compound, space group, system, method, remark, result, experiment
monoclinic Mo3Mn3IrPd, "Pm, no. 6", -, DFT-LDA, -, volume 13.1 Å³ per atom, -
B2 TiFe, -, -, DFT (PBE), -, volume 12.9 Å³ per atom, volume = 13.18 Å³/atom (diffraction)
cubic Laves phase HfMo2, -, -, MACE-MPA-0 (machine-learned potential), -, formation energy -0.18 eV per atom, "formation enthalpy = -0.06633 eV/atom (powder, high-temperature direct synthesis calorimetry)"
HfNbTi2Si4, Pmmm, -, WC, doubtful: it includes the strain energy of another functional's geometry, formation energy -0.52 eV per atom, -
GeTaCSn, P3m1, -, rev-vdW-DF2, -, density 8.356 g/cm³; mean distance to the nearest neighbour 2.284 Å; lattice constant a 3.282 Å; lattice constant c 16.38 Å; mean distance from the Ta site to its first shell of neighbours 2.441 Å, -
ZrSi2O6, C222, -, optB88-vdW, -, computed band gap 4.96 eV, -
Hf2ZrTiN4, Cm, -3% biaxial strain in the (010) plane, DFT (PBEsol), -, "density of states within about 0.2 eV of the Fermi level 0.345 states/eV per atom; mean in-plane stress, positive in tension -18.02 GPa", -
monoclinic ordered Mg0.75Cd0.25F2, "P2/m, no. 10", -, DFT (PBE), -, energy relative to the Pmmm order -12.24 meV/atom, -